First-principles data

Q: What does r2SCAN give for YAlSi (Cmcm, #63)?
A: The volume is 19.6 Å³/atom.
Experiment gives it a volume of 19.57 Å³/atom (diffraction).

Task: estimate the r2SCAN+rVV10 result for LiZnPS4 (I-4, #82).
Answer: volume 20.9 Å³/atom
In the lab, it shows a volume of 20.96 Å³/atom (diffraction).

Task: estimate the r2SCAN result for WTc4 (I4/m).
Answer: volume 14.7 Å³/atom

Task: estimate the HSE06+D3 result for Bi2S2IBr (P2/c, #13).
Answer: volume 31.3 Å³/atom